monoclinic Fe2Pt3Pd2 (C2/m), UUD spin structure by GGA-PBEsol => mean distance to the nearest neighbour 2.665 Å
orthorhombic Ti2Cu3Ni (Cmmm), with the lattice vectors of Ti2Cu3Al by HSE => magnetic moment 0.5 μB per atom
SrCu2SiS4 (P-42c), at 6 GPa by GLLB-SC => hole mass (harmonic mean over directions) 1.711 m_e
GdCoPbSi2 (Aem2) by GGA-PBEsol => longest distance from Gd to its first shell of neighbours 3.513 Å
WCo3 (Pm-3n), no spin by GGA-PBEsol => lattice constant a 4.512 Å, density 13.04 g/cm³, mean distance to the nearest neighbour 2.323 Å
tetragonal ordered Cs0.5K0.5HCl2 (I422) by GGA-PBEsol => lowest optical phonon at the zone centre (negative if imaginary) 31.84 cm⁻¹, mean electronic relative permittivity 2.564, long-wavelength refractive index (mean over directions) 1.601, birefringence (extraordinary less ordinary index) -0.115
In7NP6 (I-4m2) by GGA-PBEsol => volume 24 Å³ per atom
rhombohedral Al5NPAs3 (R3m), at a pressure of 6 GPa by GFN1-xTB (tight binding) => volume 18 Å³ per atom
orthorhombic VCr5RhNi (Pmm2) by GGA-PBEsol => computed band gap 0.0 eV
Hf4SnS9Se (P3m1), at 4 GPa by HSE06+D3 => electron effective mass 0.50 electron masses
tetragonal AuCu8 (I4/mmm) by SevenNet-l3i5 (machine-learned potential) => formation energy 0.0 eV per atom
gadolinium iron garnet (Gd3Fe5O12) by GGA-PBEsol => largest spin moment on one atom 6.894 μB, Poisson's ratio (Hill average) 0.329, longitudinal speed of sound in a polycrystal 6.190 km/s, transverse speed of sound in a polycrystal 3.125 km/s, elastic Debye temperature 462.9 K; vs experiment: Debye temperature = 491 K (from elastic constants)
Tl2GeI4 (I4/mmm) by evGW0@r²SCAN => computed smallest direct gap 1.140 eV
cubic Hf3Ir (Pm-3n) by MACE-MPA-0 (machine-learned potential) (remark: doubtful: the cell is unstable against strain in DFT) => elastic constant C11 202.9 GPa, elastic constant C12 111.1 GPa, elastic constant C44 -57.56 GPa
tetragonal Ga3BP4 (I-42m), ordered Fmm2 structure by PET-OMAD-S (machine-learned potential) => formation energy -0.3 eV per atom
rhombohedral SiNH6F (R3m), at a pressure of 0.5 GPa by rev-vdW-DF2 => onset of strong absorption (10 per μm) 6.439 eV, reflectance at 589 nm 5.600 %, refractive index at 589 nm 1.620, extinction coefficient at 589 nm 0.000, refractive index at 193 nm 2.120, extinction coefficient at 193 nm 0.144
TiGe2O6 (P-31m) by r²SCAN => elastic Debye temperature 798.6 K
hexagonal SrAg2Al3 (P6/mmm) by PET-OMat-S (machine-learned potential) (remark: without LO-TO splitting) => highest zone-center phonon 310 cm⁻¹
orthorhombic HRhS2 (Pmn2_1), +1.6% (010) biaxial strain, out-of-plane dimension fixed by r²SCAN+rVV10 => energy relative to the unstrained cell 4.848 meV/atom, mean in-plane stress, positive in tension 3.144 GPa
CuPN2 (I-42d) by WC => hole mass (harmonic mean over directions) 1.974 m_e
rhombohedral CaLi4As2 (R-3m) by r²SCAN => formation energy -1.0 eV per atom
monoclinic CoPd2 (C2/m), magnetic ordering: ferromagnetic by r²SCAN => volume 14 Å³ per atom
tetragonal Pb2OF2 (P4_2/nmc) by SevenNet-l3i5 (machine-learned potential) => volume 21 Å³ per atom; vs experiment: volume = 19.02 Å³/atom (diffraction)
C10H10Br6IN2P (C2/m), at 2 GPa by DD-r²SCANH => computed smallest direct gap 2.492 eV
monoclinic CoNiCu5 (Cm) by GGA-PBEsol => volume 11 Å³ per atom
orthorhombic Ti2Ga (Cmcm), shear strain of +1.5% between the [001] and [100] directions by r²SCAN (remark: doubtful: the average over energy may be far from the value at the Fermi level itself, and can even change the other way) => density of states within about 0.2 eV of the Fermi level 0.855 states/eV per atom
orthorhombic MnCoSb3 (Cmmm) by rev-vdW-DF2 => density 7.598 g/cm³, mean distance to the nearest neighbour 2.606 Å, lattice constant a 8.795 Å, lattice constant b 12.56 Å, lattice constant c 3.793 Å, mean distance from the Sb site to its first shell of neighbours 2.633 Å
trigonal NiPd3InBi (P3m1) by GGA-PBEsol => formation energy -0.2 eV per atom
rhombohedral SrTlB2O6 (R-3) by MACE-MPA-0 (machine-learned potential) (remark: without LO-TO splitting) => highest zone-center phonon 1044 cm⁻¹
rhombohedral InTlF6 (R-3) by HSE => computed smallest direct gap 4.659 eV
monoclinic MnTe2 (C2/m) by BEEF-vdW => magnetic moment 1.0 μB per atom
monoclinic BaCuMnS3 (P2_1/m) by SOGGA => density of states within about 0.4 eV of the Fermi level 0.367 states/eV per atom, spin polarisation near the Fermi level 74.93 %, largest spin moment on one atom 3.590 μB